Simulation summary

Task: estimate the r2SCAN result for Hg2As3Br in C2/c.
Answer: density 7.481 g/cm³, mean distance to the nearest neighbour 2.600 Å, lattice constant a 8.188 Å, lattice constant b 9.368 Å, lattice constant c 8.262 Å and β of the conventional cell 98.58 °
In experiments on it, a = 8.091, b = 9.3, c = 8.108 Å (on the paper's own axes).

Q: What does HSE06 give for TaMoCN in P-3m1?
A: The volume is 10.5 Å³ per atom.

Q: What does PBEsol on HSE06 bands + SOC give for NbRhPb in F-43m?
A: The electron mobility at 300 K (mean over directions) is 482.8 cm²/(V s).

Q: What does r2SCAN+rVV10 give for K3F2Br in Immm (remark: doubtful)?
A: The hole mass (harmonic mean over directions) is 1.492 m_e.

Task: estimate the LDA result for Ba2SbBr in P4/mmm (on the lattice of Sr2SbBr).
Answer: density of states within about 0.2 eV of the Fermi level 0.160 states/eV per atom and mean Fermi velocity 3.578 10⁵ m/s

Task: estimate the TM result for LiNbO3-type ZnPbO3 (remark: doubtful: the cell isn't fully relaxed).
Answer: volume 12.4 Å³ per atom

Task: estimate the PBEsol result for Zr4CN3 in Pmmm.
Answer: density of states within about 0.2 eV of the Fermi level 0.315 states/eV per atom, shear modulus (Hill average) 170.1 GPa, Young's modulus (Hill average) 419.1 GPa, Poisson's ratio (Hill average) 0.232, longitudinal speed of sound in a polycrystal 8.219 km/s and transverse speed of sound in a polycrystal 4.854 km/s

Q: What does rMS-RPBEl give for SbB3P2As2 in P3m1 (on the lattice of AlB3P2As2)?
A: The calculated band gap is 0.00 eV.

Task: estimate the r2SCAN result for Mg4SiGe in R-3m.
Answer: elastic constant C33 124.9 GPa, elastic constant C44 51.37 GPa, Poisson's ratio (Hill average) 0.160, longitudinal speed of sound in a polycrystal 6.988 km/s, transverse speed of sound in a polycrystal 4.446 km/s and elastic Debye temperature 525.4 K

Task: estimate the TM result for MgTaRh2 in P4/mmm.
Answer: density of states within about 0.2 eV of the Fermi level 0.782 states/eV per atom and mean Fermi velocity 3.804 10⁵ m/s

Q: What does PET-OMAD-S+D3(BJ) (machine-learned potential) give for NaCa2SbO in P4/mmm?
A: The bulk modulus is 60 GPa.

Task: estimate the PBEsol result for SrPd2Ge2 in I4/mmm.
Answer: density of states within about 0.2 eV of the Fermi level 0.549 states/eV per atom, Drude plasma energy (mean over directions) 5.423 eV, Drude plasma energy (in the basal plane) 5.335 eV, Drude plasma energy (along c) 5.596 eV, resistivity times mean free path, ρλ (mean over directions) 10.79 10⁻¹⁶ Ω m² and resistivity times mean free path, ρλ (in the basal plane) 10.41 10⁻¹⁶ Ω m²